DFT results

formula & symmetry & system & theory & remark & result & lab value \\
\hline
YCuOSe & P4/nmm & - & HSE06 hybrid DFT & - & length of lattice vector a 3.873 Å; c-axis length 8.773 Å; volumetric mass density 6.244 g/cm^3; avg. NN distance rNN 2.373 Å & a = 3.879, c = 8.731 Å (tetragonal layered LaCuOS-type, powder XRD) \\
LaSb2O4I & P4/mmm & - & MACE-MPA-0 (machine-learned potential) & - & mean atomic volume 19 Å3/atom & - \\
GaNbO4 & I-4 & - & DFT (PBEsol) & doubtful & CBM effective mass 0.89 m_0 & - \\
Ga3Al3As4Sb2 & Cm, monoclinic & - & r2SCAN meta-GGA & - & mh* (harmonic average over directions) 0.196 m_0; highest Γ-point phonon frequency of the simulation cell 366.1 cm^-1 & - \\
Sc2Ru3Sn & Cmmm & - & PBEsol+DMFT & - & maximum PM-phase persistent d-shell moment 0.112 Bohr magnetons; maximum equal-time d-shell moment 1.432 Bohr magnetons; mass enhancement m*/m 1.132 & - \\
wolframite InTaO4 & P2/c & -1% uniaxial strain along [010] & HSE06 hybrid DFT & - & calculated energy gap 5.3 eV & - \\
B4N2AsP & Pm & at 1.5 GPa & r²SCAN+rVV10 & - & mean atomic volume 9 Å3/atom & - \\
HfPtPdZn & I-4m2, tetragonal & - & HSE06 hybrid DFT & - & average DOS within approximately ±0.2 eV of the Fermi level 0.171 states/eV per atom; mean Fermi velocity ⟨vF⟩ 3.322 10⁵ m/s; VRH shear modulus G 56.00 GPa; isotropic Young's modulus in the Voigt–Reuss–Hill (VRH) scheme 152.0 GPa; c11 199.3 GPa; c12 159.5 GPa & - \\
BaSiN2 & I-42d, tetragonal & +0.8% equibiaxial strain in (110) & SOGGA11 & - & mean atomic volume 14 Å3/atom & unstrained BaSiN2 (Cmce): volume = 15.09 Å³/atom (150 K, diffraction) \\
NaCuC2 & P4/mmm, tetragonal & -0.5% strain applied along the [100] axis & r²SCAN+D4 & - & calculated energy gap 1.0 eV & - \\
Y2RhSi & Amm2 & - & rev-vdW-DF2 & - & min. optical phonon freq. at Γ (imag. as negative) 97.84 cm^-1 & - \\
PdGa2 & I4/mcm, tetragonal & - & PET-MAD-S 1.6 (machine-learned potential) & - & mean atomic volume 16 Å3/atom & - \\
PtPb2 & Fm-3m & - & WC & - & average DOS within approximately ±0.2 eV of the Fermi level 0.509 states/eV per atom; mean Fermi velocity ⟨vF⟩ 8.654 10⁵ m/s & - \\
PtAl5 & P-3m1 & - & PET-OMat-S (machine-learned potential) & - & bulk elastic modulus 91 GPa & - \\
Cs2FeCdC6N6 & Fm-3m, cubic & pressurized to 8 GPa & HSE06 hybrid DFT & - & calculated smallest direct gap 6.325 eV & - \\
SiSe2 & I-42d & - & DFT (PBEsol) & - & mean atomic volume 25 Å3/atom & SiSe2 (Ibam): volume = 28.25 Å³/atom (diffraction) \\